crystal & space group & case & measured & method & remark & IP [eV] \\
\hline
rhombohedral Zr₂N₂ClBr & No. 160 & 2D slab, 1 monolayer & - & PBE+D3(BJ) & doubtful & 6.33 \\
monoclinic BiNbS₂Se₂ & No. 6 & 2D slab, 3-layer & - & r2SCAN+rVV10 & doubtful & 5.58 \\
scrutinyite (plumbic oxide) & - & (100) surface plane, 5.1 Å slab & - & r2SCAN & - & 7.70 \\
rhombohedral GeBi₂Te₄ & No. 166 & 2D slab, 2-layer & - & rev-vdW-DF2 & - & 5.03 \\
rhombohedral Li₂NbBiO₆ & No. 148 & (112̄0) surface plane, 10.5 Å slab & - & HSE06@PBE & - & 8.39 \\
rutile hafnium(IV) oxide & - & (100) surface plane, 12.0 Å slab & - & r2SCAN & - & 8.02 \\
cubic zinc monoxide & No. 216 & (110) surface plane, 4.9 Å slab & ZnO (P63mc): ionisation energy 7.92 eV & PBE0@PBE & - & 7.81 \\
orthorhombic ordered GeS₀.₅Se₀.₅ & No. 26 & 2D slab, 3-layer & GeS0.5Se0.5 (alloy, Pnma): ionisation energy 5.6 eV (XPS) & HSE06@PBE & doubtful & 4.72 \\
GeSSe & - & 2D slab & - & PBEsol & doubtful & 5.94 \\
rhombohedral cesium dichloroiodate & No. 166 & (101̄0) surface plane, 7.2 Å slab & - & PBEsol & - & 5.90 \\
wurtzite MgSe & P63mc & (10-10) surface, 14.6 Å film & - & PBEsol & - & 6.24 \\
rhombohedral yttrium sesquioxide & No. 167 & (0001) surface plane, 15.2 Å slab & - & PBEsol & - & 3.52 \\
trigonal CdSiCS & No. 156 & (112̄0) surface plane, 8.3 Å slab & - & PBEsol & - & 4.67 \\
SrYCoO4 & I4mm & (100) surface, 7.4 Å film & - & r2SCAN+rVV10 & - & 3.43 \\
cadmium tin diphosphide chalcopyrite & - & (110) surface plane, 8.3 Å slab & - & HSE06@PBE & - & 5.65 \\
hexagonal ordered In₀.₅Ga₀.₅S & No. 186 & 2D slab, 2-layer & - & PBE+D3(BJ) & doubtful & 6.35 \\